First-principles data

Cu3Au-type ScIr<sub>3</sub> was studied in r2SCAN+rVV10, where its volume equals 15 Å³ per atom.
the intermetallic Pd<sub>12</sub>InBi<sub>3</sub>(1 1 4) surface (space group P4/mmm) was studied in r²SCAN, where its adsorption energy of C by r2SCAN equals 3.002 eV, its adsorption energy of CH3 by r2SCAN equals 0.86 eV and its adsorption energy of C less that of CH3 by r2SCAN equals 2.14 eV.
Within a hydrogen-like model (on r2SCAN+rVV10's band mass), Ag on As's site in GeAs4Te7 (space group P-3m1) (remark: a hydrogen-like estimate) is found to have a defect's acceptor level, above the valence-band top of 0.00 eV and a defect's deepest level, from the nearer band edge of 0.00 eV.
Within r2SCAN+rVV10, Ca1 Cr1 O6 Te1 (space group P312) is found to have a largest atomic moment of 1.62 μB and a magnetisation of 0.00 T.
Within DD-RSH-CAM with spin-orbit coupling, α-Cd<sub>3</sub>TeO<sub>6</sub> is found to have a theoretical excess of the least direct gap over the band gap by DD-RSH-CAM of 0.00 eV.
Within r2SCAN+rVV10, the Bi2 Se5 Te1(0 1 1) surface (space group Cmcm) (remark: perhaps lowered by a distortion) is found to have a surface energy of 0.2 J/m².
Within an optimally tuned hybrid (PBE-based, with a spin-orbit correction), AgZn2GaS4 (space group I-42m) is found to have a theoretical excess of the least direct gap over the band gap, by the optimally tuned hybrid of 0.00 eV.
yttrium zinc nickel fluoride (Y<sub>8</sub>ZnNi<sub>3</sub>F<sub>32</sub>) (space group C2/m) was studied in r2SCAN+U, where its formation energy equals -3.9 eV per atom.
The (1 1 2) face of calcium tin oxide (Ca<sub>5</sub>Sn<sub>3</sub>O) (space group I4/mcm) was studied in r²SCAN, where its surface energy equals 0.7 J/m².
the triclinic Mg<sub>2</sub>B<sub>2</sub>O<sub>5</sub>(1 0 -2) surface was studied in r²SCAN, where its ionization energy equals 6.1 eV.
The (310) surface of SrGaAlSe4 (space group P4/nbm) was studied in r²SCAN, where its surface energy equals 0.4 J/m².
Within HSE, Al1 N1 O2 Zn2 (space group Cmc2<sub>1</sub>) is found to have a volume of 11 Å³ per atom.
Within r²SCAN, Ag1 As1 Cu2 S4 (space group Pmn2<sub>1</sub>) is found to have a formation energy of -0.2 eV per atom.
Within r²SCAN, zirconium rhodium nitride (Zr<sub>4</sub>Rh<sub>2</sub>N) (space group Fd-3m) is found to have a shear modulus of 66 GPa and a Young's modulus of 176 GPa.
Within HSE, cesium lithium gallium oxide (Cs<sub>2</sub>Li<sub>3</sub>GaO<sub>4</sub>) (space group Ibam) is found to have a theoretical least direct gap of 5.54 eV.
Ba2 Ni1 O3 P1 Sc1 (space group P4/nmm) was studied in r²SCAN, where its volume equals 17 Å³ per atom.
Within r²SCAN, the intermetallic MnIr<sub>7</sub>(1 1 1) surface (space group Fm-3m) is found to have an adsorption energy of whole N2 in r2SCAN of -0.62 eV.
Within r²SCAN, Sr4FePtO8 (space group Cmmm) is found to have a density of 6.38 g/cm³, an energy above competing phases of 10 meV/atom and a cohesive energy of 5.19 eV/atom.
Within the study of a defect in HSE06 (with r2SCAN's lattice and size correction), Mo incorporated on the Mg sublattice (Mo<sub>Mg</sub>) in Mg1 S1 Se1 Zn1 (space group P3m1) is found to have a defect's donor level by HSE06, below the conduction-band bottom of 0.98 eV, a defect's acceptor level by HSE06, above the valence-band top of 2.16 eV and a defect's deepest level by HSE06, from the nearer band edge of 0.98 eV.
Within r²SCAN, the intermetallic BaAl<sub>11</sub>(1 0 0) surface (space group I4<sub>1</sub>/amd) is found to have a work function of 3.2 eV.
Within GGA-PBEsol, intermetallic Pr<sub>2</sub>Co<sub>2</sub>Al (space group Immm) is found to have a bulk modulus of 88 GPa.
Within r2SCAN+rVV10, the (1 0 1) face of sodium silver telluride (NaAgTe) (space group Pnma) is found to have a surface energy of 0.4 J/m².
Within the study of doping limits (r2SCAN+rVV10, against HSE06's band edges), Ge3 Na1 Sb1 Te5 (space group Cm) is found to have a n-type doping limit below the conduction-band bottom of 0.632 eV.
Within r²SCAN, the Ba6 Ga2 O10(1 1 2) surface (space group I4/m) is found to have a surface energy of 0.6 J/m².
A neutral Ir vacancy defect (Vac<sub>Ir</sub>) in intermetallic Mn<sub>3</sub>Ir<sub>5</sub> (space group Cmmm) was studied in r²SCAN, where its change of the net moment by a vacancy equals 0.84 μB.
The (1 0 1) face of barium bismuth oxide (Ba<sub>3</sub>Bi<sub>2</sub>O<sub>6</sub>) (space group I4/mmm) was studied in r²SCAN, where its ionization energy equals 2.9 eV.
the Hg1 I2 O2 Pb2(0 0 1) surface (space group C2/m) was studied in band alignment in G0W0 (on r2SCAN's bands), where its ionisation energy by G0W0 at the most stable face equals 6.91 eV and its electron affinity by G0W0 equals 3.90 eV.
Within HSE, Cu5 Na2 O14 Si4 (space group P-1) is found to have a theoretical least direct gap of 4.04 eV.
YTi5N4 (space group C2/m) was studied in r²SCAN, where its volume equals 12 Å³ per atom.
AlB2-type HfB<sub>2</sub> (compare: elements) was studied in GGA-PBEsol, where its volume in PBEsol equals 9.73 Å³ per atom and its formation energy in PBEsol equals -1.081 eV per atom. Measurements on it find a volume of 9.90 Å³/atom (diffraction) and a formation enthalpy of -335.98 kJ/mol (AlB2 type, 298 K).
Bi2 Sb2 Se3 Te3 (space group R3m) was studied in HSE, where its theoretical band gap equals 0.6 eV.
Ag2SiS3 (space group Cmc21) was studied in r2SCAN+rVV10, where its shear modulus equals 14 GPa and its Young's modulus equals 38 GPa.